DFT results

[DFT (PBE)] Mn2AlC2 (Cmmm), using the Mn2AlB2 cell parameters: DOS near E_F (about ±0.2 eV) = 0.469 states/eV per atom, spin polarisation of the electronic states near the Fermi level = 17.93 %, maximum atom-resolved spin moment = 1.391 μB
[DFT-LDA] CoCu (C2/m) (remark: doubtful: it includes the strain energy of another functional's geometry): formation energy from the elements = 0.15 eV atom⁻¹
[CHGNet 0.3.0 (machine-learned potential)] IrSi (P213), uniaxial strain ε = -0.5% along [001]: strain-induced change in total energy = -0.107 meV atom⁻¹, σ (uniaxial, tension positive) = 0.414 GPa
[DFT (PBEsol)] CrN (I4/mmm): lattice constant a = 2.887 angstrom, cell parameter along the c axis = 4.064 angstrom, ρ = 6.471 g cm⁻³, average nearest-neighbour interatomic distance = 2.032 angstrom; vs observed: CrN (NaCl type, Fm-3m): density = 6.1 g/cm³ (X-ray density, X-ray powder diffraction)
[DFT (PBE)] LiAlTaP3 (Ama2): DOS near E_F (about ±0.4 eV) = 0.289 states/eV per atom
[PBE+D3(BJ)] TaWSe2Te2 (P3m1), biaxially strained by -1.5% in the (0001) plane: relative change in the (0001) interplanar spacing = 0.792 %
[SevenNet-l3i5+D3(BJ) (machine-learned potential)] ordered Mg0.125Cd0.875O (R3m): cell volume per atom = 16.2 Å3/atom
[DFT (PBE)] PtPdSi2 (Pmn21), under 6 GPa pressure: cell volume per atom = 14.7 Å3/atom
[DFT (PBEsol)] ZnS (P63/mmc): cell volume per atom = 16.0 Å3/atom; vs observed: ZnS (4-layer polytype, P63mc): volume = 19.81 Å³/atom (diffraction)
[r2SCAN meta-GGA] bcc Cr: bulk modulus B_0 = 285 GPa; vs observed: bulk modulus = 152.3 GPa (bcc, 298 K, derived from single-crystal elastic constants)
[MACE-MPA-0 (machine-learned potential)] ordered Mo0.375W0.625N (C2/m), uniaxial strain ε = +1.2% along [001]: cell volume per atom = 10.0 Å3/atom
[DFT-LDA] TaCo2 (Fd-3m): net magnetic moment μ = 0.02 μB/atom
[DFT (PBEsol)] Ti3NbCo8 (R3m), biaxially strained by -3% in the (11-20) plane: cell volume per atom = 11.5 Å3/atom
[rev-vdW-DF2] NbW2VSi5 (Cm): DOS near E_F (about ±0.2 eV) = 0.324 states/eV per atom
[SevenNet-l3i5 (machine-learned potential)] fluorite-type SnO2: cell volume per atom = 11.3 Å3/atom; vs observed: SnO2 (P42/mnm): volume = 11.91 Å³/atom (diffraction)
[PET-OMat-S (machine-learned potential)] ordered Hf0.5Ti0.5O2 (P-4m2): cell volume per atom = 10.7 Å3/atom
[r2SCAN meta-GGA] SnBiSbTe4, sheet (remark: doubtful): EA = 4.28 eV
[SCAN] PbZrS3 (P4mm) (remark: doubtful): CBM effective mass = 0.50 mₑ
[EAM (force field)] Co2PtNi (Cmmm): lowest Γ-point phonon frequency excluding acoustic modes (imaginary reported as negative) = 98.90 cm^-1
[HSE06 hybrid DFT] h-YFeO3 (P63/mmc), biaxially strained by +4.5% in the (0001) plane (remark: not the ground state): maximum atom-resolved spin moment = 4.193 μB
[r2SCAN meta-GGA] SnWS3Se (Ima2): ρ = 5.495 g cm⁻³, average nearest-neighbour interatomic distance = 2.443 angstrom, lattice constant a = 7.845 angstrom, cell parameter along the b axis = 10.79 angstrom, cell parameter along the c axis = 6.822 angstrom, average distance from the W site to its 6 nearest neighbors = 2.440 angstrom
[DFT (PBEsol)] zinc-blende AlAs, biaxially strained by -3% in the (110) plane: lowest Γ-point phonon frequency excluding acoustic modes (imaginary reported as negative) = 365.4 cm^-1, mean clamped-ion dielectric constant = 9.436; vs observed: unstrained AlAs (zinc-blende, F-43m): electronic permittivity = 8.2
[DFT-LDA] TiMoS3Se (P3m1) (remark: doubtful): DOS near E_F (about ±0.2 eV) = 0.218 states/eV per atom
[DFT (PBEsol)] Ag5AuSn2 (Amm2), on the lattice of Cu5AuSn2: DOS near E_F (about ±0.2 eV) = 0.219 states/eV per atom